Computed values

HSE06@PBE run on Hf1 O6 Pb1 Sr2 (P4/mmm) finished: calculated band gap = 2.08 eV
HSE06@PBE run on Ge8 S1 Se3 Te4 (Pm), +1.6% uniaxial deformation along [010] finished: calculated band gap = 0.75 eV
PBEsol run on Ni1 Pt1 Sn2 Ti2 (R3m), constrained to the Zr2PtNiSn2 lattice finished: calculated band gap = 0.58 eV
rev-vdW-DF2 run on SnSi2O6 (C2), on the lattice of GeSi2O6 finished: calculated band gap = 3.52 eV
r2SCAN run on Ge2 Si3 Sn1 (P3m1) finished: calculated band gap = 0.45 eV
PBEsol run on Mo1 N3 Ti1 V1 (P3m1), under 1.5 GPa pressure finished: calculated band gap = 0.00 eV
PBEsol run on S2 Sn1 (Fd-3m), +1.6% uniaxial deformation along [111] finished: calculated band gap = 1.03 eV; vs experiment: unstrained S2 Sn1 (hexagonal, P-3m1): band gap 2.3 eV
optB88-vdW run on Mo1 S1 Se1 (P6_3mc) finished: calculated band gap = 0.81 eV; vs experiment: Mo1 S1 Se1 (P3m1): band gap 1.96 eV (film, 1 layer, 13 K, scanning tunnelling spectroscopy)
PW91 run on CoNiSi2 (Pmn21), on the lattice of CoNiGe2 finished: calculated band gap = 0.00 eV
HSE06 run on orthorhombic BaTiO3, +4.5% uniaxial deformation along [100] finished: calculated band gap = 3.50 eV; vs experiment: unstrained BaTiO3 (P4mm): band gap 3.4 eV (bulk)
PBE+D3(BJ) run on Hg4 S1 Se2 Te1 (P3m1) finished: calculated band gap = 0.00 eV
PBE+D2 run on stishovite (SiO2) (P42/mnm), +1.5% uniaxial strain along [100] finished: calculated band gap = 5.35 eV; vs experiment: unstrained SiO2 (P42/mnm): optical gap 8.75 eV (single crystal, 290 K, optical absorption threshold)
HSE06+D3(BJ) run on trigonal Te (P3121), -1.5% biaxial strain in the (10-10) plane (remark: doubtful: the step to a band edge, which was taken from another method's bands, may not hold here) finished: calculated band gap = 0.73 eV; vs experiment: unstrained Te (P3121): band gap 0.34 eV (crystalline Te)
LDA run on Bi1 Ge1 Sb1 Te4, nanosheet, in-plane uniaxial ε = -1%, ⊥ shortest lattice translation finished: calculated band gap = 0.33 eV
GW (G0W0 from PBE) run on As1 Se3 Tl3 (R3m) finished: calculated band gap = 1.24 eV; vs experiment: band gap 1.3 eV
PBEsol run on Ge2 Hf1 Pt1 (Pmn2_1), +2% biaxial strain parallel to (001) finished: calculated band gap = 0.00 eV
GW (G0W0 from PBE) run on alpha-CaF2 finished: calculated band gap = 10.33 eV; vs experiment: band gap 12.0 eV (fluorite)
r2SCAN+rVV10 run on Pd4 Si4 Sr1 Zr1 (P4mm) finished: calculated band gap = 0.00 eV
PW91 run on C3 In1 V4 (P6_3/mmc), +1.5% biaxial strain parallel to (0001) finished: calculated band gap = 0.00 eV
HSE03 run on As1 Cd2 P3 Sn2 (Cm) finished: calculated band gap = 0.18 eV
PBEsol run on Ge1 Mo1 Si3 Zr1 (Amm2), -0.75% uniaxial deformation along [100] finished: calculated band gap = 0.00 eV
PBEsol run on Ru1 Si1 Zr1 (P-62m), -1% biaxial strain parallel to (0001) finished: calculated band gap = 0.00 eV; vs experiment: unstrained Ru1 Si1 Zr1 (Fe2P type, P-62m): band gap 0 eV (a metal, no gap)
r2SCAN run on In5GaAl2N8 (Cm), -2.4% biaxial strain in the (001) plane finished: calculated band gap = 0.93 eV
LDA run on Se7 Te1 W4 (P3m1), -4.5% biaxial strain parallel to (0001) finished: calculated band gap = 0.36 eV
r2SCAN run on Mo1 Si4 Ti2 V1 (Pmm2) finished: calculated band gap = 0.00 eV
PBE0@PBE run on Ge3 O12 Pb3 W1 (R3), +2% biaxial strain parallel to (0001) finished: calculated band gap = 5.75 eV
LDA run on AuBr (P42/ncm), +1% uniaxial strain along [100] finished: calculated band gap = 1.36 eV
B3PW91 run on Al1 B3 Sb4 (P-43m) finished: calculated band gap = 1.01 eV
PBE run on Y3TlZnP4 (P-43m), +0.8% uniaxial strain along [111] finished: calculated band gap = 1.03 eV
PBEsol run on Co1 Si1 Ti1 (P-62m), +1% biaxial strain parallel to (0001) finished: calculated band gap = 0.00 eV
PBE0 run on Ga1 In1 O6 Sc2 (R3), R3-ordered, unlike-pair fraction 12% finished: calculated band gap = 5.35 eV
LAK run on Co7 Ge3 Si3 Ti4 (R3m), under 2 GPa pressure finished: calculated band gap = 0.00 eV